Compound, Space group, expt., Functional, Volume [Å³/atom]
TeO3, R-3c, volume = 11.27 Å³/atom (diffraction), rev-vdW-DF2, 11.8
Sc₆Ni₁₆Si₇, No. 225, -, r2SCAN, 12.6
TiCo₆Ge₆, No. 191, -, r2SCAN, 12.6
CdSnSe, Cmme, -, r2SCAN+rVV10, 25.6